First-principles data

Sr2AsCl (No. 166) was studied in DFT-LDA, where its elastic Debye temperature equals 253.9 K.
Ga5Al3Se5S3 (No. 156) was studied in TASK, where its calculated smallest direct gap equals 2.640 eV.
Mg3Y2CuAu (No. 1) was studied in rev-vdW-DF2, where its density of states within about 0.4 eV of the Fermi level equals 0.597 states/eV per atom.
Experiment gives C5H7N11O6 (P-1) a = 6.843, b = 7.191, c = 12.012 Å (single crystal, 150 K, single-crystal X-ray diffraction, on the paper's own axes). C5H7N11O6 (No. 2) was studied in r2SCAN+D3(BJ) (remark: doubtful: two programs disagree under rVV10), where its lattice constant a equals 6.877 Å.
Within DFT (r2SCAN), Hf5Ga2C3 (No. 166) (biaxially strained by +1.6% in the (10-10) plane, cell otherwise fixed) is found to have a density of states within about 0.2 eV of the Fermi level of 0.245 states/eV per atom, an energy relative to the unstrained cell of 9.329 meV/atom and a mean in-plane stress, positive in tension of 5.891 GPa.
Hg3Cd5S7Se (P3m1) was studied in hybrid DFT (HSE06), where its calculated smallest direct gap equals 1.167 eV and its hole mass (harmonic mean over directions) equals 0.317 m_e.
Within revPBE0, LaScOS2 (No. 129) is found to have a calculated smallest direct gap of 1.861 eV and a median energy of the optical transitions of 7.519 eV.
Fe2Ru9Cu (No. 123) (using the Fe2Ni9Cu cell parameters) was studied in DFT (PBEsol), where its density of states within about 0.4 eV of the Fermi level equals 0.891 states/eV per atom.
In the lab, unstrained BaTiO3 (tetragonal, P4mm) shows a band gap of 3.3 eV. Within DD-RSH-CAM, orthorhombic BaTiO3 ([010], [100] shear strain component = +1.5%) is found to have a calculated band gap of 5.04 eV.
SiGe3N4O2 (No. 1) (biaxial ε∥ = +1.5%, (001) plane) was studied in DFT (r2SCAN), where its volume equals 13.6 Å³ per atom.
Within DFT (PBEsol), NiCu6Al (No. 123) (remark: without LO-TO splitting) is found to have a top optical phonon of 306 cm⁻¹.
CoPd2PtTe6 (No. 148) was studied in rev-vdW-DF2, where its calculated band gap equals 0.00 eV.
InGaS3 (No. 169) was studied in PET-OMAD-S (machine-learned potential), where its volume equals 23.3 Å³ per atom.
Measurements on CO2 (Pa-3) find a volume of 14.82 Å³/atom (150 K, diffraction). Within rVV10, CO2 (Cmce) is found to have a volume of 14.0 Å³ per atom.
Within DFT (r2SCAN), LaY5Bi6 (No. 12) is found to have a volume of 32.5 Å³ per atom.
AuZn2Sn (No. 123) (using the AuZn2Ag cell parameters) was studied in DFT (PBEsol), where its mean distance to the nearest neighbour equals 2.659 Å and its mean distance from the Sn site to its 8 nearest neighbours equals 2.813 Å.